{"compound": "MnMoNi2", "space_group": "P4/mmm", "method": "WC", "remark": "not the ground state", "average DOS within approximately ±0.2 eV of the Fermi level [states/eV per atom]": 0.885, "near-EF spin polarization [%]": -19.33, "largest atomic spin magnetic moment [μB]": 3.045}
{"compound": "GeO4Zr", "space_group": "Cmmm", "system": "ε_[010] = -1%, uniaxial", "method": "WC", "computed direct gap Eg,dir [eV]": 1.162}
{"compound": "HfNb3N4", "space_group": "C2/c", "method": "DFT (r2SCAN)", "calculated density [g/cc]": 9.816, "average nearest-neighbour interatomic distance [Å]": 2.206, "cell length a [Å]": 6.014, "lattice parameter b [Å]": 10.42, "c [Å]": 6.303, "angle between the a and c axes of the conventional cell [degrees]": 118.5}
{"compound": "Ge2Sb2S5", "space_group": "Cm", "system": "+1.6% uniaxial strain along [001]", "method": "DFT (r2SCAN)", "remark": "doubtful: the cells may differ in a second way, such as a distortion that only some of them made, so their differences needn't come from the stated change", "cell length a [Å]": 12.54, "calculated density [g/cc]": 4.195, "average nearest-neighbour interatomic distance [Å]": 2.465, "distance from germanium to the closest atom in its first coordination shell [Å]": 2.366, "longest Ge–neighbour distance in the first coordination sphere [Å]": 3.261, "mean transverse normal strain [%]": -0.505}
{"compound": "NbO6Sc2Sr", "space_group": "R32", "method": "DFT (PBEsol)", "average DOS within approximately ±0.2 eV of the Fermi level [states/eV per atom]": 0.490}
{"compound": "As2Se3 (arsenic triselenide)", "system": "two-dimensional (2D) nanosheet, uniaxial Δa/a0 = +1.6%, with a the shortest lattice vector", "method": "DFT (PBEsol)", "strain energy per atom [meV per atom]": 0.405, "uniaxial stress as force per unit width (positive for tension) [N/m]": 0.158}
{"compound": "HfO8Sn3", "space_group": "P2/m", "system": "at the lattice parameters of HfTi3O8", "method": "DFT (PBE)", "electron effective mass m* [m_e]": 0.32}
{"compound": "H2MgO5S", "space_group": "C2/c", "method": "DFT (r2SCAN)", "remark": "without LO-TO splitting", "highest-frequency Γ mode without LO–TO splitting [cm^-1]": 3329, "measured": "highest zone-centre phonon 3388 cm⁻¹ (powder, 295 K, Raman)"}